Compound & Space group & Case & Theory & Remark & Result & observed \\
\hline
CdZn3SeTe3 & P3m1 & - & HSE06@PBE & - & computed band gap 1.00 eV & - \\
rhombohedral VCr$_2$AlO$_6$ & R3, no. 146 & - & DFT-PBE & not the ground state & mean atomic volume 9.7 Å^3/atom & - \\
hexagonal osmium & P6$_3$/mmc, no. 194 & - & PET-OMat-S (machine-learned potential) & - & mean atomic volume 14.4 Å^3/atom & volume = 13.98 Å³/atom (diffraction) \\
trigonal ordered Hg$_{0.5}$Cd$_{0.5}$Se & P3m1, no. 156 & keeping the HgZnSe$_2$ lattice & PET-OMat-S (machine-learned potential) & - & minimum optical phonon frequency ω$_{min}$ at the Γ point (imaginary modes negative) 13.11 cm⁻¹ & - \\